r2SCAN meta-GGA predicts that ScAgP2S6 (P-31c) has a hole effective mass (harmonic mean over directions) of 1.622 m0.

PBE+D3(BJ) predicts that the (100) surface plane of AsIn3P2 (I-4m2) (8.5 Å film) has an E_vac − E_VBM of 5.08 eV.

DFT (PBE) gives H(i)[0] in scheelite-type lutetium orthovanadate (I4_1/a) (24-atom cell) a max. displacement of host atoms of 0.272 Å.

DFT (PBEsol) predicts that the (110) surface plane of tetrataenite (FeNi) (5.3 Å film) has a mean density of states in a window of roughly ±0.2 eV centred on EF of 1.027 states/eV per atom, a spin polarization near EF of -65.01 % and a largest on-site spin moment of 2.954 μB.

MACE-MPA-0 (machine-learned potential) gives intermetallic FeCo2Pt3 (P4/mmm) a heat of formation of -0.13 eV/atom.

PW91 predicts that the (010) surface of CoNiGeSi (Pmn21) (10.6 Å film) has a mean density of states in a window of roughly ±0.2 eV centred on EF of 0.756 states/eV per atom.

HSE06@PBE gives a sheet of Bi3SbTe6 (Pm) (1 layer) a computed bandgap of 1.36 eV.

DFT (PBEsol) predicts that rock-salt barium sulphide (Fm-3m) has a lattice parameter along the a axis of 6.331 Å, a ρ_calc of 4.434 g/cm3, a mean nearest-neighbor separation of 3.165 Å and a mean S–neighbor distance (6 nearest neighbors) of 3.165 Å. Measurements on it find a = 6.386 Å (powder, XRD) and a density of 4.3 g/cm³ (cubic, 293 K).

MACE-MPA-0+D3(BJ) (machine-learned potential) predicts that reidite (zirconium orthosilicate) has a cell volume per atom of 10.1 A^3/atom. Measurements on ZrSiO4 (I41/a) find a volume of 9.81 Å³/atom (diffraction).

r2SCAN meta-GGA gives O(N) (site 2 of 2) in CN3Ti8 (Cmmm) (1 in 6) a mean density of states in a window of roughly ±0.4 eV centred on EF of 0.470 states/eV per atom.

DFT-LDA predicts that a 2D sheet of Bi2OS2 (P4/nmm) (1 layer) has an electron effective mass of 0.12 m0.

PBE+D3(BJ) predicts that Se(S)[0] in Hf3SSe5 (P3m1) (36-atom cell, from the pure elements) has a defect formation enthalpy ΔHf of 0.56 eV.